BaPdC2O6 (space group R-3m)
functional: r2SCAN meta-GGA
cell volume per atom: 12.9 Å³ per atom

CaSiH6 (space group R-3)
functional: HSE06 hybrid DFT
cell volume per atom: 9.5 Å³ per atom

MgSiB4 (space group P6/mmm)
functional: r2SCAN meta-GGA
cell volume per atom: 8.9 Å³ per atom

Mg6SnO8 (space group Fm-3m), biaxially strained by -1.5% in the (001) plane
functional: MACE-MPA-0 (machine-learned potential)
cell volume per atom: 10.7 Å³ per atom

C4H4N8O2 (space group P2_1/c), 1.5 GPa
functional: HSE06+D3(BJ)
cell volume per atom: 9.4 Å³ per atom
measured: C4H4N8O2 (P21/c) at ambient pressure: volume = 10.03 Å³/atom (153 K, diffraction)

La2Ni4InSi3 (space group P-4m2)
functional: BEEF-vdW
cell volume per atom: 17.5 Å³ per atom

AuCuBi2O2Se2 (space group P-4m2)
functional: r2SCAN meta-GGA
cell volume per atom: 18.3 Å³ per atom

Y2GaAl (space group P4/mmm)
functional: PET-OMat-S (machine-learned potential)
cell volume per atom: 23.1 Å³ per atom

Kr (space group P6_3/mmc)
functional: r2SCAN+D4
cell volume per atom: 46.8 Å³ per atom

Sr4Ga6O12S (space group I-43m)
functional: DFT (PBEsol)
cell volume per atom: 18.5 Å³ per atom

Y2TeS (space group R3m)
functional: r2SCAN meta-GGA
cell volume per atom: 25.0 Å³ per atom

InSb (space group P-6m2)
functional: HISS+SOC
cell volume per atom: 26.8 Å³ per atom
measured: InSb (F-43m): volume = 33.98 Å³/atom (diffraction)

Sr2ZrSnO6 (space group Fm-3m)
functional: LDA+U
cell volume per atom: 13.5 Å³ per atom

ZnCd3S4 (space group P-43m)
functional: vdW-DF3-opt1
cell volume per atom: 23.5 Å³ per atom

YSc3Pd8Cu4 (space group Immm), uniaxial [001] strain of +1.5%
functional: r2SCAN meta-GGA
cell volume per atom: 15.7 Å³ per atom

CoIrHf3Si4 (space group Cm)
functional: HSE06 hybrid DFT
cell volume per atom: 15.6 Å³ per atom

beta-MnO2, biaxially strained by -0.75% in the (001) plane
functional: MACE-MPA-0 (machine-learned potential)
cell volume per atom: 9.7 Å³ per atom
measured: unstrained MnO2 (P42/mnm): volume = 9.25 Å³/atom (diffraction)

BaPd2Sb2 (space group I4/mmm)
functional: r2SCAN meta-GGA
cell volume per atom: 25.0 Å³ per atom

Pt2Cu7 (space group P-31m)
functional: DFT (PBEsol)
cell volume per atom: 12.4 Å³ per atom

Ga2Al4N5As (space group P3m1)
functional: optPBE-vdW
cell volume per atom: 12.7 Å³ per atom

La2CoNiCu2Si4 (space group P4mm)
functional: PET-OMat-S (machine-learned potential)
cell volume per atom: 16.6 Å³ per atom

gamma-SeO2
functional: r2SCAN+D3(BJ)
cell volume per atom: 14.0 Å³ per atom
measured: SeO2 (P42/mbc): volume = 14.58 Å³/atom (139 K, diffraction)

Fe2Rh3Pt2 (space group C2/m)
functional: HSE06 hybrid DFT
remark: not the ground state
cell volume per atom: 14.1 Å³ per atom

hexagonal K3Bi (space group P63/mmc), at 4 GPa
functional: DFT-LDA
cell volume per atom: 33.8 Å³ per atom
measured: K3Bi (P63/mmc) at ambient pressure: volume = 45.17 Å³/atom (diffraction)